formula  symmetry  case  method  remark  result  measured
tetragonal MoNi9As2  P4/mmm  biaxially strained by +3.6% in the (110) plane  MN12-L  -  N(E) within ~0.4 eV of E_F 0.983 states/eV per atom  -
tetragonal Ru13Ir3  P4/mmm  lattice fixed to that of Fe13Ir3  DFT (r2SCAN)  -  N(E) within ~0.4 eV of E_F 1.499 states/eV per atom  -
trigonal Cr3NbHf2N6  P3m1  P = 7.5 GPa  DFT-PBEsol  -  N(E) within ~0.4 eV of E_F 0.421 states/eV per atom; spin polarization around the Fermi energy 17.86 %; largest on-site spin moment 2.302 Bohr magnetons  -
rhombohedral AgNi8In3  R3m  P = 7.5 GPa  r²SCAN-L  -  N(E) within ~0.4 eV of E_F 1.021 states/eV per atom  -
FePt6Ni  P4/mmm  +1.5% biaxial strain in the (001) plane  DFT (r2SCAN)  -  N(E) within ~0.4 eV of E_F 1.000 states/eV per atom; spin polarization around the Fermi energy -22.03 %; largest on-site spin moment 3.501 Bohr magnetons  -
hexagonal NbSe2  P6_3/mmc  uniaxial [1-100] strain of +3%, laterally clamped  GFN1-xTB (tight binding)  -  N(E) within ~0.4 eV of E_F 1.035 states/eV per atom; E(ε) − E(0) 4.677 meV atom⁻¹; tension-positive uniaxial stress 2.624 GPa  -
tetragonal Au2InO4  I4_1/a  lattice fixed to that of Cu2InO4  TASK  doubtful: the average over energy may be far from the value at the Fermi level itself, and can even change the other way  N(E) within ~0.4 eV of E_F 0.417 states/eV per atom  -
triclinic Ti9O17  P-1  (010) plane strained biaxially by +2%, remaining dimensions unchanged  GFN1-xTB (tight binding)  -  N(E) within ~0.4 eV of E_F 0.939 states/eV per atom; E(ε) − E(0) 7.214 meV atom⁻¹; avg. in-plane stress (+ = tension) 5.665 GPa  -
Mo3AlC2  P63/mmc  -  TPSS  -  N(E) within ~0.4 eV of E_F 0.724 states/eV per atom  -
triclinic Zn3Cu3S5Se  P1  -  hybrid DFT (HSE06)  -  N(E) within ~0.4 eV of E_F 0.413 states/eV per atom  -
triclinic C12H16Cl2AuN4O2  P-1  (001) plane strained biaxially by +1.6%, remaining dimensions unchanged  r²SCAN+D3(BJ)  doubtful: the average over energy may be far from the value at the Fermi level itself, and can even change the other way  N(E) within ~0.4 eV of E_F 0.074 states/eV per atom  -
orthorhombic TaGe2  Pnma  -  optB86b-vdW  -  N(E) within ~0.4 eV of E_F 0.473 states/eV per atom  -
triclinic SrCaIrAuIn4  P1  biaxially strained by +1% in the (001) plane  DFT (r2SCAN)  -  N(E) within ~0.4 eV of E_F 0.444 states/eV per atom; E(ε) − E(0) 1.342 meV atom⁻¹; avg. in-plane stress (+ = tension) 0.892 GPa  -
hexagonal TiCr2AlC2  P6_3/mmc  -  HSEsol  -  N(E) within ~0.4 eV of E_F 0.238 states/eV per atom; spin polarization around the Fermi energy 3.40 %; largest on-site spin moment 2.244 Bohr magnetons  -
monoclinic HfTaW2O8  C2/m  lattice fixed to that of HfTaTi2O8  DFT-PBEsol  doubtful: the cells may be in different spin or electronic states, so their differences needn't come from the stated change  N(E) within ~0.4 eV of E_F 0.650 states/eV per atom  -
triclinic C8H6N2O2Te4  P-1  P = 2 GPa  rVV10  -  N(E) within ~0.4 eV of E_F 0.082 states/eV per atom  -
tetragonal MnVRh2  P4/mmm  -  DFT (LDA)  not the ground state  N(E) within ~0.4 eV of E_F 1.321 states/eV per atom; spin polarization around the Fermi energy 9.06 %; largest on-site spin moment 2.004 Bohr magnetons  -
tetragonal ordered Zr2.5Ti1.5CoAg3  I4mm  P = 10 GPa  DFT (r2SCAN)  -  N(E) within ~0.4 eV of E_F 0.860 states/eV per atom; spin polarization around the Fermi energy 15.71 %; largest on-site spin moment 1.265 Bohr magnetons  -
monoclinic ordered AgSnSi0.5Ge0.5Se4  C2  biaxially strained by -2% in the (010) plane  DFT-PBEsol  -  N(E) within ~0.4 eV of E_F 0.359 states/eV per atom; E(ε) − E(0) 0.918 meV atom⁻¹; avg. in-plane stress (+ = tension) -0.279 GPa  -
ZrTi7Au2Ag2  I4mm  -  DFT (r2SCAN)  -  N(E) within ~0.4 eV of E_F 0.679 states/eV per atom  -
tetragonal Pd9NiAg2  P4/mmm  biaxially strained by -3% in the (001) plane  WC  -  N(E) within ~0.4 eV of E_F 1.252 states/eV per atom; spin polarization around the Fermi energy -18.80 %  -
trigonal ordered Hf0.5Zr1.5PbAs  P-3m1  P-3m1-ordered, unlike-pair fraction 17%  DFT-PBEsol  -  N(E) within ~0.4 eV of E_F 0.632 states/eV per atom; ΔE relative to the P3m1 configuration 0.029 meV atom⁻¹  -
tetragonal Hf2CoIn  P4/mmm  FM ordering  PBEsol+SOC  -  N(E) within ~0.4 eV of E_F 0.935 states/eV per atom; largest on-site spin moment 0.699 Bohr magnetons; maximum on-site orbital magnetic moment (absolute value) 0.024 Bohr magnetons  -
ZrFe4Al8  I4/mmm  at 5 GPa  MVS  -  N(E) within ~0.4 eV of E_F 0.487 states/eV per atom; spin polarization around the Fermi energy -33.24 %; largest on-site spin moment 2.204 Bohr magnetons  -
cubic Ir21B6Sn2  Fm-3m  -  revTPSS  -  N(E) within ~0.4 eV of E_F 0.665 states/eV per atom  -
tetragonal ScPd4ZnGa2  P4/mmm  P4/mmm-ordered, unlike-pair fraction 67%  DFT-PBEsol  -  N(E) within ~0.4 eV of E_F 0.415 states/eV per atom; relative energy vs. the P4/mmm ordering with 100% heteroatomic pairs 2.628 meV atom⁻¹  -
orthorhombic Pt3CuZn4  Cmcm  -  DFT (LDA)  -  N(E) within ~0.4 eV of E_F 0.256 states/eV per atom  -
Pd9AgBi2  P4/mmm  at 6 GPa  r²SCAN+SOC  -  N(E) within ~0.4 eV of E_F 0.589 states/eV per atom  -
monoclinic MnFe4Pt3  Pm  -  DFT-PBEsol  -  N(E) within ~0.4 eV of E_F 0.982 states/eV per atom; largest on-site spin moment 2.846 Bohr magnetons  -
tetragonal ZnV2O4  I4_1/amd  (100) plane strained biaxially by +3%, remaining dimensions unchanged  DFT-PBEsol  -  N(E) within ~0.4 eV of E_F 0.675 states/eV per atom; largest on-site spin moment 1.619 Bohr magnetons; E(ε) − E(0) 23.06 meV atom⁻¹; avg. in-plane stress (+ = tension) 11.65 GPa  unstrained ZnV2O4 (I41/amd): ordered moment 0.65 μB (for V, 1.8 K, neutron powder diffraction)
PdPbS  Pca21  -  DFT (r2SCAN)  -  N(E) within ~0.4 eV of E_F 0.259 states/eV per atom; polycrystalline shear modulus in the Voigt-Reuss-Hill approximation 34.62 GPa; E_Hill 92.24 GPa; ν_VRH 0.332; aggregate compressional wave velocity V_P 3.872 km s⁻¹; transverse acoustic velocity v_T in polycrystalline form 1.940 km s⁻¹  -
triclinic PdPt3Si4  P-1  uniaxial strain ε = -4.5% along [100]  DFT (r2SCAN)  -  N(E) within ~0.4 eV of E_F 0.241 states/eV per atom; E(ε) − E(0) 20.54 meV atom⁻¹; tension-positive uniaxial stress -10.04 GPa  -